Calculated properties

Within r²SCAN, NbMoInC [P-3m1] is found to have a mean atomic volume of 15 Å³/atom. Within OFR2, intermetallic VNi₇ [I4/mmm, no. 139] is found to have a N(E) within ~0.2 eV of E_F of 1.268 states/eV per atom. Within GGA-PBEsol, the vanadium tantalum germanide VTaGe [I4/mmm, no. 139] is found to have an enthalpy of formation of -0.1 eV atom⁻¹. Within PET-OMAD-S (machine-learned potential), Ge₄SnSTe₄ [R3̄m, no. 166] is found to have a mean atomic volume of 25 Å³/atom. Within HSE06+D3(BJ), VSn4Te10 [P-3m1] is found to have a magnetic moment per atom of 0.1 Bohr magnetons per atom. the magnesium aluminum selenide Mg₂Al₂Se₅ [P3̄m1, no. 164] was studied in r²SCAN, where its direction-averaged hole mass m_h (harmonic mean) equals 0.697 m_0. Within rev-vdW-DF2, Ge₃S₂Te₄ [P3m1, no. 156] is found to have a N(E) within ~0.2 eV of E_F of 0.745 states/eV per atom. Within r²SCAN, Cu₂CdGeSe₂Te₂ [C2, no. 5] ((010) in-plane biaxial strain of -2.4%) is found to have an energy difference ΔE with respect to the unstrained lattice of 6.436 meV/atom and a ⟨σ_∥⟩ (tension positive) of -1.653 GPa. the iridium bismuth oxide Ir₂Bi₅O₁₂ [C2/m, no. 12] was studied in r²SCAN, where its N(E) within ~0.4 eV of E_F equals 0.285 states/eV per atom. Within GGA-PBEsol, KAsHf₂O₆ [Amm2, no. 38] (at 3 GPa) is found to have a computed energy gap of 3.3 eV. Within GGA-PBEsol, LiAgHgSnS₃Te [P1, no. 1] is found to have a mean atomic volume of 25 Å³/atom. Within MACE-MPA-0 (machine-learned potential), Ru3Al2Si [Cmmm] is found to have a mean atomic volume of 13 Å³/atom. intermetallic Cr₃Ir₁₃ [Amm2, no. 38] was studied in HSE, where its enthalpy of formation equals -0.1 eV atom⁻¹. Within GGA-PBEsol, Ga₂SiGeO₆ [P31m, no. 157] (at 12 GPa) is found to have an electron effective mass m* of 0.37 m_0. Sn₃GePb₁₀ [R3m, no. 160] was studied in r²SCAN, where its mean atomic volume equals 39 Å³/atom. LiNaTa2S6 [Amm2] was studied in GGA-PBEsol, where its electron effective mass m* equals 0.73 m_0. Within rMS-RPBEl, the neptunium palladium silicide NpPd₂Si₂ [I4/mmm, no. 139] is found to have a maximum local spin moment of 3.628 Bohr magnetons. the calcium nickel manganese oxide Ca₃NiMnO₆ [R3̄c, no. 167] was studied in TASK (remark: not the ground state), where its maximum local spin moment equals 2.979 Bohr magnetons. As measured, it has an ordered moment of 2.2 μB (for Mn, neutron powder diffraction). Within GGA-PBEsol, Al₅GaP₅As [P1, no. 1] is found to have an enthalpy of formation of -0.5 eV atom⁻¹. W2Ru7Co [P3m1] (+6.75% shear strain between [1-100] and [0001]) was studied in PBEsol+DMFT, where its computed energy gap equals 0.0 eV. MgAl₂O₄ (magnesium aluminum oxide) [Cmce, no. 64] was studied in DD-RSH-CAM, where its computed E_g^dir equals 7.497 eV. C₆H₂F₄O₂ [P2₁/c, no. 14] (at 1 GPa) was studied in rVV10, where its electron effective mass m* equals 0.60 m_0. the tin mercury selenide SnHg₃Se₄ [I4̄2m, no. 121] (-1% uniaxial strain parallel to [100]) was studied in MACE-MPA-0 (machine-learned potential), where its mean atomic volume equals 33 Å³/atom. intermetallic ZrNbMnFe [F4̄3m, no. 216] was studied in PET-OMat-S (machine-learned potential), where its longitudinal sound speed in the polycrystalline material equals 5.832 km s⁻¹, its transverse sound velocity v_t of the polycrystalline aggregate equals 3.010 km s⁻¹ and its elastic-constant Debye temperature T_D equals 405.9 K. LiCd2ScTe4 [I-42m] was studied in GGA-PBEsol (remark: without LO-TO splitting), where its highest Γ-point phonon frequency equals 305 cm^-1. Within PET-MAD-S 1.6 (machine-learned potential), intermetallic YZnIn [Imm2, no. 44] is found to have a mean atomic volume of 23 Å³/atom. Within PET-OMat-S (machine-learned potential), the vanadium niobium aluminum nitride V₃NbAl₂N₂ [P3m1, no. 156] (+3% (112̄0) biaxial strain, out-of-plane dimension fixed) is found to have an energy difference ΔE with respect to the unstrained lattice of 26.11 meV/atom and a ⟨σ_∥⟩ (tension positive) of 10.45 GPa. intermetallic TiNb₃Ga₄ [Pmm2, no. 25] was studied in HSE, where its mean atomic volume equals 16 Å³/atom. TiRh2Ga [Fm-3m] was studied in HSE, where its N(E) within ~0.2 eV of E_F equals 0.502 states/eV per atom and its ⟨v_F⟩ equals 4.288 10⁵ m/s. Within OFR2, SnSi2 [Pmna] is found to have a N(E) within ~0.4 eV of E_F of 0.113 states/eV per atom. S (sulphur) [C2/c, no. 15] was studied in rev-vdW-DF2, where its mean atomic volume equals 25 Å³/atom. As measured, S (Fddd) has a volume of 25.32 Å³/atom (diffraction). intermetallic LuInSn₂ [P4/nmm, no. 129] was studied in PET-OMAD-S (machine-learned potential), where its VRH shear modulus G equals 19.00 GPa, its Young's modulus (Voigt–Reuss–Hill average) equals 52.02 GPa, its C11 equals 88.42 GPa, its C12 equals 71.25 GPa, its C13 equals 42.80 GPa and its C33 equals 104.8 GPa.